As measured, ScAlO3 (Pnma) has a = 5.231, b = 7.2, c = 4.936 Å (293 K, diffraction, on the paper's own axes). Calculations on scandium aluminate perovskite with AM05 yield a lattice constant a of 5.221 Å, a lattice constant b of 7.219 Å and a lattice constant c of 4.922 Å.

In the lab, CaWO4 (I41/a) shows a highest zone-centre phonon of 912 cm⁻¹ (scheelite, single crystal, Raman, Ag mode). Calculations on scheelite calcium tungstate with MS2 (remark: without LO-TO splitting) yield a highest zone-center phonon of 924 cm⁻¹.

Measurements on CuFe2S3 (Pnma) find a = 6.23, b = 11.12, c = 6.46 Å (diffraction, on the paper's own axes). With MS2, we obtain for orthorhombic CuFe₂S₃ a lattice constant a of 6.221 Å, a lattice constant b of 10.974 Å and a lattice constant c of 6.406 Å.

With vdW-DF3-opt2, we obtain for SrMg₃SiN₄ in I4₁/a a formation energy of -1.16 eV per atom.

When As (R-3m) is measured, the volume is 21.52 Å³/atom (299 K, diffraction). With RPBE, we obtain for gray arsenic (remark: it relaxed far from the starting structure) a volume of 41.4 Å³ per atom.

Experimentally, TaSi2 (P6422) has a formation enthalpy of -117 kJ/mol (298 K). Calculations on C40 tantalum disilicide in P6₄22 with HSE06 yield a formation energy of -0.53 eV per atom.

Experimentally, Fe2O3 (R-3c) has a smallest direct gap of 2.58 eV (corundum, photoelectrochemical spectral response). With vdW-DF3-opt2, we obtain for α-Fe2O3 in R-3c a theoretical least direct gap of 0.44 eV.

Calculations on TlHgCl3 in Pnma with r2SCAN yield a formation energy of -0.97 eV per atom.

Experiment gives NiWO4 (P2/c) an ordered moment of 2.25 μB (for Ni, by neutron diffraction, on a single crystal). Calculations on nickel tungstate (NiWO₄) in P2/c with BEEF-vdW yield a spin moment of Ni of 1.55 μB.

In the lab, UAl3 (Pm-3m) shows a formation enthalpy of -105.4 kJ/mol (powder, 293 K, acid solution calorimetry). With AM05, we obtain for L12 uranium trialuminide a formation energy of -0.04 eV per atom.

When MnO (Fm-3m) is measured, the band gap is 4.1 eV (powder, O K-edge x-ray emission and absorption). With r²SCAN0, we obtain for rock salt manganese(II) oxide in Fm3̄m a theoretical band gap of 4.27 eV.

In experiments on Ru2Si3 (Pbcn), a = 10.991, b = 8.905, c = 5.495 Å (diffraction, on the paper's own axes). With r²SCAN+D4, we obtain for orthorhombic ruthenium sesquisilicide a lattice constant a of 11.050 Å, a lattice constant b of 8.926 Å and a lattice constant c of 5.521 Å.

With vdW-DF2, we obtain for zircon-type neodymium vanadate a formation energy of -3.36 eV per atom.

Experimentally, IrO2 (P42/mnm) has a cohesive energy of 4.6736 eV per atom (tetragonal, 0 K). With r2SCAN, we obtain for rutile iridium oxide a cohesive energy of 5.22 eV per atom.

In the lab, RuS2 (Pa-3) shows a smallest direct gap of 1.85 eV. Calculations on pyrite-type ruthenium disulfide in Pa3̄ (on the r2SCAN structure) with an optimally tuned hybrid with spin-orbit coupling yield a theoretical least direct gap of 1.38 eV.

Experimentally, NaCrSi2O6 (C2/c) has a bulk modulus of 127.5 GPa (single crystal, single-crystal X-ray P-V data to 9.28 GPa). Calculations on kosmochlor (NaCrSi₂O₆) with optB88-vdW yield a bulk modulus of 123 GPa.

Experiment gives CuInTe2 (I-42d) a Young's modulus of 64 GPa (chalcopyrite, ultrasound) and a Poisson's ratio of 0.313. Calculations on copper indium telluride (CuInTe₂) in I4̄2d with PBE0 yield an isotropic shear modulus of 21.8 GPa, an isotropic Young's modulus of 56.6 GPa, an isotropic Poisson's ratio of 0.299, an elastic constant C11 of 65.1 GPa, an elastic constant C12 of 37.9 GPa and an elastic constant C13 of 37.8 GPa.

As measured, Cs2CuCl4 (Pnma) has a = 9.719, b = 7.658, c = 12.358 Å (diffraction, on the paper's own axes). Calculations on cesium tetrachlorocuprate (Cs₂CuCl₄) in Pnma with revPBE+D3 yield a lattice constant a of 9.944 Å, a lattice constant b of 7.693 Å and a lattice constant c of 12.450 Å.

With PBE0, we obtain for spinel-type potassium tetracyanocadmate an isotropic shear modulus of 3.60 GPa, an isotropic Young's modulus of 10.0 GPa, an isotropic Poisson's ratio of 0.392, an elastic constant C11 of 21.3 GPa, an elastic constant C12 of 12.5 GPa and an elastic constant C13 of 12.5 GPa.

In the lab, TbVO4 (I41/amd) shows a bulk modulus of 122 GPa (zircon, powder, 300 K, high-pressure synchrotron XRD). With r²SCANh, we obtain for terbium vanadate (TbVO₄) in I4₁/amd a bulk modulus of 146 GPa.

In the lab, CaMn2O4 (Pbcm) shows a = 3.159, b = 9.996, c = 9.678 Å (300 K, diffraction, on the paper's own axes). With r2SCAN, we obtain for CaMn₂O₄ in Pbcm a lattice constant a of 3.163 Å, a lattice constant b of 9.938 Å and a lattice constant c of 9.669 Å.

When FeTiO3 (R-3) is measured, the formation enthalpy is -2.5523 eV/atom (ilmenite, 298 K). With BEEF-vdW, with its ensemble's spread, we obtain for ilmenite iron(II) titanate in R3̄ a formation energy of -2.24 eV per atom.

In experiments on NaCl (Fm-3m), a = 5.64 Å. Calculations on rock-salt NaCl in Fm-3m with PBE0 yield a lattice constant a of 5.649 Å.

With r2SCAN, we obtain for ScAg₂ in I4/mmm a formation energy of -0.29 eV per atom.

When TbFeO3 (Pnma) is measured, the electronic permittivity is 4.82 (orthorhombic perovskite, single crystal, along a, 300 K, infrared reflectivity fit). With PBEsol, we obtain for orthoferrite TbFeO₃ an electronic permittivity of 14.8.

As measured, FeGa3 (P42/mnm) has a volume of 16.07 Å³/atom (diffraction). With OFR2, we obtain for iron trigallide (FeGa₃) in P4₂/mnm a volume of 15.4 Å³ per atom.

Measurements on Ga4SnS7 (Pc) find a = 7.269, b = 6.361, c = 12.408 Å (293 K, X-ray diffraction, on the paper's own axes). Calculations on Ga₄SnS₇ in Pc with optB86b-vdW yield a lattice constant a of 7.286 Å, a lattice constant b of 6.380 Å, a lattice constant c of 12.465 Å and a cell angle β of 106.74 degrees.

In experiments on PbCu2O2 (C2/c), the band gap is 1.7 eV (powder, optical measurement). With HSE06+D3, we obtain for PbCu2O2 in C2/c a theoretical least direct gap of 1.73 eV.

Measurements on Na5Al3F14 (P4/mnc) find a = 7, c = 10.39 Å (chiolite, powder, 298 K, X-ray diffraction). With vdW-DF3-opt2, we obtain for chiolite Na₅Al₃F₁₄ a lattice constant a of 7.001 Å and a lattice constant c of 10.428 Å.

Calculations on CrB-type NbB in Cmcm with PBE yield a formation energy of -0.80 eV per atom.

Calculations on Bi2O2Se in I4/mmm with HSE06+D3 (remark: of the electrons alone, at long wavelengths) yield a refractive index of 3.23 and a birefringence of 0.401.

In the lab, Bi2O2(SeO3) (Aem2) shows a formation enthalpy of -902.5 kJ/mol, or -1.169 eV/atom (polycrystal, 298.15 K, solution calorimetry). Calculations on alpha-Bi₂O₂(SeO₃) with PBE0 yield a formation energy of -1.08 eV per atom.